First-principles data

Crystal	Symmetry	Method	Result	measured
RbSrNb2O6	P4/mmm	r²SCAN	root-mean-square Fermi velocity 5.82 10⁵ m/s; plasma frequency along a 3.68 eV; plasma frequency along b 3.68 eV; plasma frequency along c 3.61 eV	-
lonsdaleite Si	-	r²SCAN	volume 20.1 Å³/atom	Si (Fd-3m): volume 20.02 Å³/atom (298 K, diffraction)
ZnGa$_2$GeN$_4$	I$\bar{4}$2m, tetragonal	r²SCAN	largest coupling of a longitudinal thickness vibration 0.5 %; largest longitudinal piezoelectric strain coefficient 1.4 pC/N; largest longitudinal piezoelectric stress coefficient 0.43 C/m²; largest transverse coefficient e31,f of a clamped film 0.38 C/m²; largest longitudinal piezoelectric voltage coefficient 15.5 mV m/N; largest harvesting figure e31,f²/ε 1.6 GPa	-
(100) InAlSb$_2$ surface	P$\bar{4}$m2, tetragonal	r²SCAN	surface energy 0.54 J/m2	-
Sr6ZrO8	Fm-3m	Boltzmann equation in r2SCAN	share of the lattice thermal conductivity that is tunnelling between modes in r2SCAN at 300 K 7.70 %; ratio of the best direction's lattice thermal conductivity to the worst's at 300 K by the Boltzmann equation in r2SCAN 1.00; lattice thermal conductivity in its worst direction at 300 K by the Boltzmann equation in r2SCAN 4.79 W/(m K); mean width of the phonons, as a share of their frequency, in r2SCAN at 300 K 2.9 %; mean lattice thermal conductivity at 300 K by the Boltzmann equation in r2SCAN 4.79 W/(m K)	-
Sb$_2$AsSe$_2$	C2/m, monoclinic	r2SCAN+D4	shear modulus 18 GPa; Young's modulus 46 GPa	-
Ti$_5$CuBi$_3$	P6$_3$/mcm, hexagonal	r²SCAN	calculated band gap 0.00 eV	-
Na$_2$AuAs	Cmcm, orthorhombic	r²SCAN	calculated least direct gap 0.66 eV	-
MgO	Fm-3m	HSE	energy of formation -2.80 eV/atom	formation enthalpy -602 kJ/mol, or -3.12 eV/atom (298 K)
Ba$_5$Sb$_2$O$_2$	Cc, monoclinic	r2SCAN+rVV10	density 5.12 g/cm³; energy above competing phases 37 meV/atom; cohesive energy 4.49 eV/atom	-
Mg5CdO6	C2/m	r²SCAN	energy of formation -2.63 eV/atom	-
Hg4Te3S	I-42m	r²SCAN	net moment 0.00 μB/atom	-